DFT results

Formula, Symmetry, System, Method, Remark, Result, measured
Zn2NaKAs2(0001) surface, "P-3m1, trigonal", -, r2SCAN+rVV10, may be polar, surface energy 0.95 J/m2, -
K2Se5, Cmcm, -, r2SCAN+rVV10, -, energy of formation -0.69 eV/atom, -
Al3B8, "Fmmm, orthorhombic", -, DFT-PBEsol, -, net moment 0.00 μB/atom, -
MoTl2LiF6, "Fm-3m, cubic", -, r2SCAN+U, -, shear modulus 18 GPa; Young's modulus 49 GPa, -
V5Nb3O20, "P4, tetragonal", -, "a learned potential, harmonic, on a structure that the potential relaxed and DFT didn't", -, "lowest optical phonon at Γ (negative if imaginary) by a learned potential -162 cm⁻¹; highest phonon at Γ without the LO shift by a learned potential 1031 cm⁻¹; lowest phonon among the waves that double the cell (negative if imaginary) by a learned potential -162 cm⁻¹; most imaginary phonon (negative, or 0 if there is none) by a learned potential -162 cm⁻¹; top of the phonon spectrum by a learned potential 1041 cm⁻¹", -
TeSe, "P1, triclinic", -, DFT-r2SCAN, -, electron-phonon coupling λ with 0.1 holes per atom in r2SCAN 0.49; logarithmic mean energy of the phonons that couple with 0.1 holes per atom in r2SCAN 8.0 meV; superconducting temperature by anisotropic theory with 0.1 holes per atom in r2SCAN 0.9 K; superconducting temperature with 0.1 holes per atom in r2SCAN 0.9 K, -
Ag4AsPS6, "Cm, monoclinic", -, DFT-r2SCAN, -, calculated band gap 1.77 eV, -
Hf5ON4, "I4/m, tetragonal", -, DFT-r2SCAN, -, volume 11.6 Å³/atom, -
La2WO6, Pmn21, -, DFT-r2SCAN, -, volume 15.1 Å³/atom, "volume = 15.04 Å³/atom (298 K, diffraction)"
TaPtGa, F-43m, temperature: 300, DFT-r2SCAN, -, lattice thermal conductivity in its best direction at 300 K by the Boltzmann equation in r2SCAN 30.41 W/(m K); mean lattice thermal conductivity with one isotope of each element at 300 K by the Boltzmann equation in r2SCAN 30.89 W/(m K); share of the heat-carrying phonons' scattering that is by four-phonon collisions at 300 K by the Boltzmann equation in r2SCAN 4.7 %; free path beyond which half of the heat is carried at 300 K by the Boltzmann equation in r2SCAN 86.6 nm; lattice thermal conductivity along a at 300 K by the Boltzmann equation in r2SCAN 30.41 W/(m K); lattice thermal conductivity along b at 300 K by the Boltzmann equation in r2SCAN 30.41 W/(m K), -
Ta2Zn3N3(0001) surface, "R-3m, rhombohedral", -, DFT-r2SCAN, -, surface energy 1.10 J/m2, -
BeHfMo3O8, P63mc, temperature: 300, "Boltzmann equation in PET-MAD, on a structure that the potential relaxed and DFT didn't", -, "mean lattice thermal conductivity at 300 K by the Boltzmann equation in a learned potential 6.96 W/(m K); lattice thermal conductivity in its best direction at 300 K by the Boltzmann equation in a learned potential 7.53 W/(m K); lattice thermal conductivity in its worst direction at 300 K by the Boltzmann equation in a learned potential 5.82 W/(m K); ratio of the best direction's lattice thermal conductivity to the worst's at 300 K by the Boltzmann equation in a learned potential 1.29; mean lattice thermal conductivity with one isotope of each element at 300 K by the Boltzmann equation in a learned potential 7.07 W/(m K); mean width of the phonons, as a share of their frequency, at 300 K by the Boltzmann equation in a learned potential 1.24 %", -